According to DD-PBE0, Hg3Zn4Se7 in R3 has a theoretical lowest direct bandgap of 0.898 eV. According to r2SCAN+rVV10, Pt2Ni4Al3Ge3 in I4/mmm has an electronic DOS in a window of about ±0.4 eV centered on the Fermi energy of 0.364 states/eV per atom. At the DFT (r2SCAN) level, ordered Cs0.5K0.5Br in R-3m shows a unit cell dimension a of 4.893 Å, a lattice constant c of 24.37 Å, a ρ of 3.271 g cm⁻³, a ⟨d_NN⟩ of 3.419 Å and an avg. distance from Cs to its 6 NNs of 3.614 Å. According to r2SCAN+D3(BJ), Y2GeBrCl in C2/m has a cell volume per atom of 28 Å^3/atom. According to PBEsol+D3(BJ), IO2F in Cc (+3% biaxial strain in the (010) plane) (remark: doubtful: it relaxed to a cell whose proportions differ from the given one's by over 8%) has a theoretical lowest direct bandgap of 1.863 eV. According to Stillinger-Weber (force field), Zn3S2Se in I-4m2 (-0.5% biaxial strain in the (100) plane) has a cell volume per atom of 21 Å^3/atom. According to optB88-vdW, Zr3Ru in Immm has an electronic DOS in a window of about ±0.2 eV centered on the Fermi energy of 1.015 states/eV per atom and a mean Fermi speed of 3.498 10⁵ m/s. At the HISS level, Co4Ni2Al3In3 in I4/mmm shows an electronic DOS in a window of about ±0.4 eV centered on the Fermi energy of 0.233 states/eV per atom, a spin polarization near the Fermi level of -27.92 % and a largest atomic spin magnetic moment of 1.872 Bohr magnetons. At the DFT (r2SCAN) level, ZrNbMoN3 in P6_322 shows a heat of formation of -1.1 eV atom⁻¹. According to OFR2, InAuSn in F-43m has a heat of formation of -0.2 eV atom⁻¹. According to DFT-PBEsol, HfZr2SiC4 in P3m1 (+1.5% biaxial strain in the (11-20) plane) has a lowest Γ-point phonon frequency excluding acoustic modes (imaginary reported as negative) of 40.57 1/cm. At the DFT (LDA) level, CoNi5 in P4/mmm (remark: doubtful: it includes the strain energy of another functional's geometry) shows a heat of formation of 0.0 eV atom⁻¹. At the DFT-PBEsol level, Cs2RbTlCl4 in I4/mmm (+1% uniaxial strain along [001]) shows a lowest Γ-point phonon frequency excluding acoustic modes (imaginary reported as negative) of -50.99 1/cm. At the LAK level, TiCrNiAl in F-43m (-2.4% uniaxial strain along [001]) shows a net magnetization of 1.3 μB per atom. According to r2SCAN+SOC, Pd5AgSi in P4/mmm has a heat of formation of -0.4 eV atom⁻¹. According to optB88-vdW, Nb2WAl in P4/mmm has a cell volume per atom of 17 Å^3/atom. According to vdW-DF2, Nb8AlGaGe2 in P422 has a cell volume per atom of 18 Å^3/atom. At the r2SCAN+rVV10 level, CdAs2 in I4122 shows a cell volume per atom of 25 Å^3/atom. According to DFT (LDA), KBrF2 in P6_3/mmc (on the lattice of RbBrF2) has a mean high-frequency relative permittivity of 2.208, a polarization-averaged long-wavelength refractive index of 1.486 and a birefringence (n_e − n_o) of 0.204. At the BLYP+U level, NaGdSe2 in R-3m (-2.4% biaxial strain in the (0001) plane) shows a net magnetization of 1.8 μB per atom. At the DFT (r2SCAN) level, TiPd2Zn in I4/mmm shows a heat of formation of -0.6 eV atom⁻¹. At the DFT (r2SCAN) level, NaAg3Br3I in P4/mmm shows a hole effective mass m_h* harmonically averaged over directions of 0.464 mₑ and a maximum phonon frequency at Γ (simulation cell) of 196.7 1/cm. At the DFT (r2SCAN) level, La2GaCu3O6 in C2/m (remark: doubtful: the cell and its end members may not have kept one structure) shows an enthalpy of mixing ΔH_mix from the R-3m end members LaCuO2 and GaCuO2 of 96.75 meV/atom. At the DFT-PBEsol level, BaAg2P2 in I4/mmm shows a cell volume per atom of 20 Å^3/atom. At the HSE06+D3(BJ) level, ZrSn2S5Se in P3m1 shows an electron band mass of 0.51 mₑ. According to DFT-PBEsol, ZrNi2In in P6_3/mmc has a bulk modulus B_0 of 153 GPa. At the DFT-PBEsol level, CsK2TlCl4 in P2/m shows an electron band mass of 0.67 mₑ. At the PBEsol+D3(BJ) level, CsBiS2 in R3m shows a heat of formation of -1.0 eV atom⁻¹. According to GFN1-xTB (tight binding), wurtzite BAs in P6_3mc (+1% biaxial strain in the (10-10) plane) has a cell volume per atom of 13 Å^3/atom. As measured, unstrained BAs (F-43m) has a volume of 13.63 Å³/atom (diffraction). According to DFT-PBEsol, Mg4SSe2Te in Pmm2 has a Voigt–Reuss–Hill shear modulus of 14.31 GPa, a Young's modulus (Voigt–Reuss–Hill average) of 38.92 GPa, a ν (Hill average) of 0.360, a longitudinal acoustic velocity (polycrystalline average) of 4.514 km/s and a polycrystalline transverse sound velocity of 2.111 km/s. According to hybrid DFT (HSE06), HfScCoNi in Amm2 has a heat of formation of -0.2 eV atom⁻¹. According to LDA (VWN), CsCl-type MgSc has an electronic DOS in a window of about ±0.4 eV centered on the Fermi energy of 1.159 states/eV per atom.